compound & space group & case & functional & volume [Å³ per atom] & expt. \\
\hline
C$_{10}$H$_{6}$Cl$_{2}$N$_{2}$S$_{2}$ & P-1 & under 1 GPa & PBEsol+D3(BJ) & 10.9 & C10H6Cl2N2S2 (P-1) at ambient pressure: volume = 12.72 Å³/atom (153 K, diffraction) \\